DFT results

Q: What does r2SCAN+rVV10 give for PtBa (Pm-3m, no. 221)?
A: The V/N is 27.3 Å³ per atom.
Experimentally, PtBa (P63/mmc) has a volume of 30.01 Å³/atom (293 K, diffraction).

Task: estimate the r2SCAN+rVV10 result for PaYO4 (I41/amd, no. 141).
Answer: V/N 12.8 Å³ per atom